First-principles data

Task: estimate the EAM (force field) result for ZrGa2-type Al2Ti (pressure: 6 GPa).
Answer: V/N 16 Å3/atom
In experiments on Al2Ti (Cmmm) at ambient pressure, the volume is 16.09 Å³/atom (diffraction).

Q: What does LDA give for I6Li2Te (R-3)?
A: The V/N is 32 Å3/atom.

Q: What does r2SCAN give for Ba2UP2O10 (C2/m) (+2.25% biaxial strain in the (100) plane)?
A: The V/N is 16 Å3/atom.
As measured, unstrained Ba2UP2O10 (C2/m) has a volume of 15.35 Å³/atom (293 K, diffraction).

Q: What does r2SCAN give for wolframite-type manganese molybdate (-0.75% biaxial strain parallel to (001))?
A: The V/N is 11 Å3/atom.
When unstrained MnMoO4 (C2/m) is measured, the volume is 14.23 Å³/atom (diffraction).

Task: estimate the MACE-MPA-0 (machine-learned potential) result for MgNi2 (Fd-3m).
Answer: V/N 13 Å3/atom
Experimentally, MgNi2 (P63/mmc) has a volume of 13.29 Å³/atom (diffraction).

Q: What does EAM (force field) give for Pt3Cu4 (R3m)?
A: The V/N is 13 Å3/atom.

Task: estimate the r2SCAN result for RhZr8 (I4/mmm).
Answer: V/N 22 Å3/atom

Q: What does PET-OMAD-S (machine-learned potential) give for AgIn4Ni3 (P4/mmm) (P4/mmm-ordered, unlike-pair fraction 50%)?
A: The V/N is 16 Å3/atom.

Task: estimate the M06-SX result for CoIrMgSn (F-43m).
Answer: V/N 16 Å3/atom

Q: What does MACE-MPA-0 (machine-learned potential) give for Li3NbO8 (I-42m)?
A: The V/N is 11 Å3/atom.

Task: estimate the PBEsol result for Nb5Cr4 (I4/mmm).
Answer: V/N 15 Å3/atom

Task: estimate the HSE06 result for Au2Sc3Zn4 (C2/m).
Answer: V/N 18 Å3/atom

Task: estimate the r2SCAN+D3(BJ) result for C7H6Cl4N2O2 (Cc).
Answer: V/N 13 Å3/atom
Experiment gives it a volume of 13.28 Å³/atom (295 K, diffraction).

Q: What does PET-MAD-S 1.6 (machine-learned potential) give for rocksalt aluminum nitride (uniaxial strain ε = -3% along [110])?
A: The V/N is 8 Å3/atom.
Experimentally, unstrained AlN (P63mc) has a volume of 10.43 Å³/atom (diffraction).

Task: estimate the rev-vdW-DF2 result for Ge2In2O5 (P-3m1).
Answer: V/N 14 Å3/atom

Task: estimate the r2SCAN result for GeNi2Zr (P6_3/mmc) (+0.8% biaxial strain parallel to (0001)).
Answer: V/N 14 Å3/atom

Q: What does r2SCAN give for AuBaSiZn2 (I4mm)?
A: The V/N is 21 Å3/atom.

Task: estimate the r2SCAN result for CoHf5Ir4 (P4/mmm) (remark: not the ground state).
Answer: V/N 17 Å3/atom

Q: What does SevenNet-0 (machine-learned potential) give for Ca2HfTiO6 (I4/m) (+0.8% uniaxial strain along [100])?
A: The V/N is 12 Å3/atom.

Task: estimate the PET-OMat-S (machine-learned potential) result for Ga2Se3 (P61).
Answer: V/N 26 Å3/atom
Experimentally, Ga2Se3 (Cc) has a volume of 24.56 Å³/atom (diffraction).

Q: What does MACE-MPA-0+D3(BJ) (machine-learned potential) give for BrIrSe (Pmmn) (remark: doubtful: it relaxed to a cell whose proportions differ from the given one's by over 8%)?
A: The V/N is 23 Å3/atom.

Q: What does PET-OMat-S+D3(BJ) (machine-learned potential) give for Mo2SSe3 (P3m1) (-3% biaxial strain in the (0001) plane)?
A: The V/N is 18 Å3/atom.

Task: estimate the BLYP result for AgAu4Ga (Cmmm).
Answer: V/N 19 Å3/atom

Task: estimate the MACE-MPA-0 (machine-learned potential) result for A15 IrNb3 (-1.2% biaxial strain parallel to (111)).
Answer: V/N 17 Å3/atom
Experimentally, unstrained IrNb3 (Pm-3n) has a volume of 16.89 Å³/atom (diffraction).

Task: estimate the r2SCAN+rVV10 result for MoO2Sn (P3m1).
Answer: V/N 13 Å3/atom

Task: estimate the PET-OMAD-S (machine-learned potential) result for Al4As3B2N3 (Cm).
Answer: V/N 15 Å3/atom

Task: estimate the SevenNet-l3i5 (machine-learned potential) result for zincblende beryllium sulphide (+2% biaxial strain parallel to (001)).
Answer: V/N 15 Å3/atom

Task: estimate the PBEsol result for Hf2ZrTiO8 (C2/m) (+1% biaxial strain in the (001) plane).
Answer: V/N 12 Å3/atom

Task: estimate the PBEsol result for Au2EuMg2 (I4/mmm).
Answer: V/N 22 Å3/atom

Task: estimate the MACE-MPA-0 (machine-learned potential) result for ordered RhAl0.5In0.5 (P-3m1).
Answer: V/N 15 Å3/atom

Task: estimate the r2SCAN result for EuLi4P3 (P4/mmm).
Answer: V/N 17 Å3/atom

Task: estimate the rev-vdW-DF2 result for Hf2TiTe6 (C2/m).
Answer: V/N 29 Å3/atom